Computed values

palmierite-type strontium orthovanadate, under uniaxial strain of +2.4% in the [0001] direction
functional: PBEsol
mean transverse strain ε_trans: -0.875 %

ordered Hf0.5Ti0.5SiO4 (space group I-4m2)
functional: PBE
elastic tensor component C33: 434.1 GPa
elastic tensor component C44: 103.3 GPa

gold chromium sulfide AuCrS2 (space group R-3m)
functional: PBEsol
remark: doubtful
average electron effective mass: 0.62 mₑ

C1 N1 Ti1 V1 (space group R3m)
functional: PBE
DOS within ~0.2 eV of E_F: 0.412 states/eV per atom
mean carrier speed at the Fermi energy: 4.379 10⁵ m/s

zinc-blende AlAs (space group F-43m), -1.5% biaxial strain in the (001) plane
functional: LDA
average volume per atom: 22 A^3/atom
experiment: unstrained AlAs (F-43m): volume = 22.67 Å³/atom (diffraction)

Hf1 Se1 Te1, free-standing 2D crystal, biaxial in-plane strain ε = +0.75%
functional: PBEsol
DOS within ~0.2 eV of E_F: 0.215 states/eV per atom
E(ε) − E(0): 0.859 meV/atom
mean in-plane 2D stress (positive = tensile): 0.539 N/m

Na3AgO (space group Pm-3m), -0.8% biaxial strain in the (001) plane
functional: LDA
remark: without LO-TO splitting
highest optical phonon frequency at Γ: 398 1/cm

ordered LaCl1.5Br1.5 (space group P-6)
functional: PBEsol
elastic tensor component C33: 66.12 GPa
elastic tensor component C44: 25.10 GPa

W2O5 (tungsten(V) oxide) (space group Cmmm), +1% biaxial strain in (001), no Poisson relaxation
functional: optB88-vdW
DOS within ~0.2 eV of E_F: 0.272 states/eV per atom
E(ε) − E(0): 4.159 meV/atom
average in-plane stress (tensile positive): 4.857 GPa

magnesium zinc oxide Mg2ZnO3 (space group P-3m1), under uniaxial strain of -0.8% in the [1-100] direction
functional: PBE
average volume per atom: 10 A^3/atom

LuCrO3 (lutetium chromite) (space group Pnma), under biaxial strain of +2% in the (001) plane
functional: PBEsol
remark: not the ground state
unit cell dimension a: 5.604 Å
unit-cell edge length b: 7.574 Å
cell parameter along the c axis: 5.026 Å
crystal density: 8.560 g/cm³
average distance from each atom to its closest neighbor: 2.021 Å
shortest Lu–X distance (X in the first shell): 2.172 Å
experiment: LuCrO3 (orthorhombic perovskite (GdFeO3 type), Pnma): a = 5.502, b = 7.481, c = 5.179 Å (295 K, Pnma setting, neutron powder diffraction, on the paper's own axes)

GeSb2Te4 (GST-124) (space group I-4m2)
functional: PBEsol
average volume per atom: 31 A^3/atom

Sn3SeO6 (space group P-1), -0.8% biaxial strain in the (001) plane
functional: rev-vdW-DF2
E(ε) − E(0): 0.577 meV/atom
average in-plane stress (tensile positive): -0.532 GPa

C3 Si2 Ta1 (space group P3m1)
functional: PBE
DOS within ~0.2 eV of E_F: 0.330 states/eV per atom

B2 C1 Ge1 Sn1 (space group Ima2), under 9 GPa pressure
functional: PW91
remark: doubtful: this method may have relaxed the cell to another structure than the given one
DOS within ~0.2 eV of E_F: 0.263 states/eV per atom

ordered In0.5Ga0.5P0.5Sb0.5 (space group R3m)
functional: r2SCAN
G_H: 34.38 GPa
Hill-averaged Young's modulus: 86.63 GPa
elastic tensor component C11: 113.4 GPa
elastic tensor component C12: 37.05 GPa
elastic tensor component C13: 29.49 GPa

GaAlSe3 (space group Cm)
functional: PBE+D3(BJ)
computed lowest direct band-gap energy E_dir: 1.003 eV

zirconium hafnium selenide Zr2HfSe6 (space group I4/mmm), under 6 GPa pressure
functional: PBEsol
average volume per atom: 22 A^3/atom

SiC (space group P63mc)
functional: HSE06@PBE
computed lowest direct band-gap energy E_dir: 4.136 eV
experiment: SiC (3C, F-43m): smallest direct gap = 6.0 eV (298 K)

magnesium manganese oxide MgMnO2 (space group R-3m)
functional: PBEsol
remark: not the ground state
lowest zone-center optical phonon frequency (negative if imaginary): 153.1 1/cm

titanium niobium oxide TiNbO4 (space group Cmmm)
functional: PET-OMat-S (machine-learned potential)
average volume per atom: 11 A^3/atom

antiperovskite Ca3PbO (space group Pm-3m)
functional: WC
remark: doubtful
longitudinal wave velocity of the polycrystalline aggregate: 4.758 km s⁻¹
transverse sound velocity v_t of the polycrystalline aggregate: 2.932 km s⁻¹
Debye temperature derived from elastic moduli: 342.7 K

zirconium tantalum silicide ZrTa3Si2 (space group Pmc21)
functional: r2SCAN
computed energy band gap: 0.0 eV

ordered In0.375Al0.625Sb (space group Cm), +3% biaxial strain in (010), no Poisson relaxation
functional: PBEsol
average in-plane stress (tensile positive): 3.091 GPa

Co2PdFe (space group P21/m)
functional: PBEsol
net magnetization: 1.6 μB/atom

potassium nickel zirconium fluoride K2Ni3ZrF12 (space group R-3m)
functional: PBE+U
average volume per atom: 17 A^3/atom

Re3 S6 Se2 Sn1 (space group Pm)
functional: optB88-vdW
enthalpy of formation: -0.3 eV per atom

SnSSe (space group R3m)
functional: r²SCAN+rVV10
remark: doubtful: it includes the strain energy of another functional's geometry
enthalpy of formation: -0.2 eV per atom

Mn-Fe-Ni compound MnFeNi6 (space group P4/mmm), under biaxial strain of +2.4% in the (110) plane
functional: MACE-MPA-0 (machine-learned potential)
E(ε) − E(0): 14.87 meV/atom
average in-plane stress (tensile positive): 8.536 GPa

AuAg2Cu2In7 (space group P2), -3% biaxial strain in the (001) plane, other dimensions held
functional: r2SCAN
average distance from each atom to its closest neighbor: 2.740 Å
shortest Au–X distance (X in the first shell): 2.812 Å
maximum first-shell bond length around gold: 3.632 Å

CdCl2 (cadmium dichloride), free-standing 2D crystal, in-plane uniaxial ε = +3%, ⊥ shortest lattice translation, other dimensions kept constant
functional: SevenNet-0+D3(BJ) (machine-learned potential)
E(ε) − E(0): 3.265 meV/atom
uniaxial stress as force per unit width (positive for tension): 0.783 N/m

NiAs-type scandium monotelluride, under biaxial strain of +2% in the (0001) plane
functional: AM05
remark: doubtful
mean carrier speed at the Fermi energy: 3.449 10⁵ m/s